First-principles data

Experimentally, PbV3 (A15, Pm-3n) has a band gap of 0 eV (a metal, no gap).
Task: estimate the DFT (LDA) result for PbV₃ (Cmcm).
Answer: calculated band gap Eg 0.00 eV

Task: estimate the DFT (r2SCAN) result for Pt3Ag5 (P4/mmm).
Answer: formation energy 0.00 eV/atom

Q: What does DFT (PBEsol) give for Co2Pt2NiAl (C2/m)?
A: The DOS within ~0.2 eV of EF is 1.083 states/eV per atom, the spin polarisation near the Fermi level is -57.39 % and the largest local magnetic moment (spin contribution) is 1.509 μB.

Experiment gives LaTaN2O (alloy, Imma) a band gap of 2.0 eV (optical measurement).
Task: estimate the DFT (PBEsol) result for LaTaN2O (Fmmm) (started as Fmmm).
Answer: calculated minimum direct band gap 0.779 eV

Task: estimate the PET-OMAD-S (machine-learned potential) result for Ir₂TiYZr (I4̄m2).
Answer: B0 140 GPa

Q: What does MACE-MPA-0 (machine-learned potential) give for CoAu3 (I4/mmm) (remark: not the ground state)?
A: The B0 is 145 GPa.

Q: What does r2SCAN+SOC give for Ba₂MnNbO₆ (Fm3̄m) (remark: not the ground state)?
A: The DOS within ~0.2 eV of EF is 0.172 states/eV per atom, the largest local magnetic moment (spin contribution) is 3.727 μB and the maximum magnitude of the site-projected orbital moment is 0.013 μB.

Task: estimate the MACE-MPA-0 (machine-learned potential) result for Co₂MnNi₄Pd (Pmmm).
Answer: B0 176 GPa

Q: What does DFT (r2SCAN) give for Ti10TaNb (C2/m) (+1.2% biaxial strain in the (001) plane)?
A: The volume per atom is 17.5 Å^3/atom.

Q: What does DFT (LDA) give for HfMo₃Se₂Te₆ (P3m1)?
A: The DOS within ~0.4 eV of EF is 0.248 states/eV per atom.

Task: estimate the DFT (r2SCAN) result for BaBiCuS₃ (P2₁/m) (-0.75% uniaxial strain along [010]) (remark: doubtful).
Answer: orientationally averaged effective hole mass (harmonic average) 1.589 m_0

Q: What does DFT (PBEsol) give for Pb₄S₅Zn (I4)?
A: The frequency of the lowest Γ-point optical mode (negative values denote imaginary frequencies) is -31.09 cm^-1.